Ba2BiTaO6 (R-3), Se substituting for Ta, 1 in 4 by HISS → calculated largest Eg near the Fermi energy 2.865 eV, calculated HOMO-LUMO energy gap ΔEHL 0.000 eV; vs measured: Ba2BiTaO6 (R-3): band gap = 3.2 eV (film, 40 nm, optical absorption)
Be3ZnTeS3 (R3m) by DFT (r2SCAN) → hole effective mass (harmonic mean over directions) 0.414 mₑ, G_VRH 50.01 GPa, Young's modulus E in the Hill approximation 124.3 GPa, maximum zone-centre phonon frequency ω_max of the modelled cell 611.6 cm^-1, mixing energy relative to Be3ZnTe4 and Be3ZnS4 in the P-43m structure 78.90 meV/atom, Hill-averaged Poisson ratio 0.243
Ti4AlN3 MAX phase, Cr on the Al site (CrAl), Cr doping level: 25% by rev-vdW-DF2+U → total spin magnetic moment of the cell 3.038 μ_B, maximum local spin moment 3.770 μ_B
CaLa2Zn (Immm) by HISS → density of states within about 0.4 eV of the Fermi energy 0.738 states/eV per atom
Ba2WO5 (Pnma), Se substituting for O (site 3 of 4), 1 in 20 by hybrid DFT (HSE06) (remark: doubtful: it includes the strain energy of another functional's geometry) → ΔE_sub 3.6 eV
kesterite Cu2ZnSnSe4 (I-4), Cr substituting for Sn, 12.5% Cr by DFT (r2SCAN) → lattice parameter a 5.681 Å, c 11.35 Å, average nearest-neighbor distance at the 4-coordinate dopant site 2.414 Å, relative change in mean atomic volume -0.925 %
Sr3ScRhO6 (R-3c), La on the Sr site (LaSr), site fraction 1/12 by PET-OMat-S+D3(BJ) (machine-learned potential) → ΔE_sub -1.1 eV
CuGe2P3 (Imm2), neutral P self-interstitial (P_i), vs. pure elements, 30 atoms/cell by MACE-MPA-0 (machine-learned potential) → E_f 2.4 eV